Calculated properties

Ta3CuZn2 (space group P4/mmm) was studied in MACE-MPA-0 (machine-learned potential), where its compression modulus equals 157 GPa.
Within PBEsol, ZrSi2CGe2 (space group Imm2, #44) is found to have a compression modulus of 96 GPa.
Ca4H5F3 (space group P-43m, #215) was studied in PBEsol, where its εs equals 8.8.
ordered Sn0.5Ge0.5 (space group P3m1, #156) (+1.5% biaxial strain parallel to (11-20)) was studied in r²SCAN, where its lattice parameter a equals 4.362 Å, its c equals 14.47 Å, its mass per unit volume equals 5.393 g/cc, its average distance from each atom to its closest neighbor equals 2.624 Å, its shortest Ge–neighbor distance in the first coordination shell equals 2.502 Å and its maximum distance from Ge to its first-shell neighbors equals 2.696 Å.
Within MACE-MPA-0 (machine-learned potential), WCuNi2 (space group I-4m2, #119) is found to have an average volume per atom of 12.2 Å^3/atom.
BaLaRu2Ge2 (space group P4mm, #99) was studied in BEEF-vdW, where its near-Fermi-level density of states (DOS, window half-width ≈ 0.2 eV) equals 0.722 states/eV per atom.
Pd8B3C (space group P422, #89) was studied in PBEsol, where its formation energy equals 0.10 eV atom⁻¹.
Within r²SCAN, half-Heusler TiCoAs is found to have a lattice parameter a of 5.567 Å, a mass per unit volume of 6.995 g/cc and an average distance from each atom to its closest neighbor of 2.411 Å.
Within DD-RSH-CAM+SOC, CaY2O4 (space group Fd-3m, #227) is found to have a theoretical min. direct gap of 7.492 eV.
CuAu-ordered CuInS2 (space group P-4m2) (+0.5% biaxial strain in the (001) plane) was studied in PET-MAD-S 1.6+D3(BJ) (machine-learned potential), where its average volume per atom equals 20.9 Å^3/atom. Measurements on unstrained CuInS2 (I-42d) find a volume of 21.22 Å³/atom (diffraction).
AgCu8 (space group I4/mmm, #139) (+1.6% biaxial strain parallel to (001)) was studied in PET-OMAD-S (machine-learned potential), where its strain energy Es equals 1.458 meV atom⁻¹ and its average in-plane stress (tensile positive) equals 1.250 GPa.
La2CuZnAl6 (space group P4mm, #99) was studied in PBEsol, where its formation energy equals -0.46 eV atom⁻¹.
Within r²SCAN, K2HSI (space group P21/m) is found to have an average volume per atom of 31.6 Å^3/atom.
Within r²SCAN, Mg2HgZn5Se8 (space group P3m1) (remark: without LO-TO splitting) is found to have a highest phonon wavenumber at q = 0 (without LO–TO splitting) of 337 cm-1.
Within r²SCAN, FePt3B2 (space group Fmm2, #42) (with the lattice vectors of FeNi3B2) (remark: without LO-TO splitting) is found to have a highest phonon wavenumber at q = 0 (without LO–TO splitting) of 723 cm-1.
LaWN3 (space group Pmc2_1, #26) was studied in rev-vdW-DF2, where its hole eff. mass (directional harmonic avg.) equals 0.821 m_e.
ZrTaTiSi6 (space group P2) was studied in PET-OMAD-S (machine-learned potential), where its Voigt–Reuss–Hill shear modulus equals 98.64 GPa, its Young's modulus (Voigt–Reuss–Hill average) equals 241.2 GPa, its ν_VRH equals 0.223, its isotropic aggregate VP equals 6.733 km s⁻¹, its speed of sound (shear waves, polycrystal) equals 4.020 km s⁻¹ and its Debye temperature (elastic) equals 539.9 K.
Within r2SCAN0, In5P2As3 (space group Cm) is found to have a theoretical min. direct gap of 1.666 eV. Measurements on In5P2As3 (alloy, F-43m) find a band gap of 0.79 eV (film, 77 K, photoluminescence).
Within HSE06, Sn5SSe3Te (space group R3m) (remark: doubtful: it includes the strain energy of another functional's geometry) is found to have a formation energy of -0.36 eV atom⁻¹.
O (space group P4_2/mnm, #136) (P = 3 GPa) was studied in HSE06+D3, where its theoretical band gap Eg equals 3.19 eV.
Within evGW0@r2SCAN, K2GaInO4 (space group P2/m) is found to have a theoretical min. direct gap of 4.773 eV.
ordered In0.75Ga0.25P (space group P-43m, #215) was studied in PBEsol, where its average volume per atom equals 24.0 Å^3/atom.
GeSn6C (space group P3m1, #156) was studied in HSE03, where its average volume per atom equals 28.6 Å^3/atom.
Cu3In (space group I4/mmm, #139) was studied in HSEsol, where its average volume per atom equals 13.7 Å^3/atom.